DFT results

orthorhombic GeSc2Se2Te2 in #44 by SevenNet-l3i5 (machine-learned potential) → volume 27 Å³/atom
Zn2SeTe in P3m1, -1.5% biaxial strain in the (11-20) plane by PBEsol+U → volume 24 Å³/atom
NbMoSn2S8 in Pmm2 by PBE+D3(BJ) → volume 20 Å³/atom
CrPtAs in P-62m by SevenNet-0 (machine-learned potential) → volume 17 Å³/atom
rhombohedral Au2O3I in #166, at a pressure of 4 GPa by DFT-PBEsol → volume 16 Å³/atom
perovskite-type GdRh3B, uniaxial strain ε = -2.4% along [001] by DFT-PBEsol → volume 14 Å³/atom; vs experiment: unstrained GdRh3B (Pm-3m): volume = 14.64 Å³/atom (diffraction)
orthorhombic Nb2CSi in #59 by MACE-MPA-0 (machine-learned potential) → volume 14 Å³/atom
tetragonal Tl3GeF7 in #127, (001) biaxial strain, ε = +1.6% by DFT-r2SCAN → volume 17 Å³/atom
orthorhombic Mg3Zn5O8 in #44, (010) biaxial strain, ε = +0.75% by rigid-ion Morse (force field) → volume 12 Å³/atom
tetragonal PbMgSSe in #123 by DFT-PBEsol → volume 24 Å³/atom
trigonal InB3N4 in #156 by SevenNet-l3i5 (machine-learned potential) → volume 8 Å³/atom
Pt2Ni2SiGe3 in Pm by MACE-MPA-0 (machine-learned potential) → volume 15 Å³/atom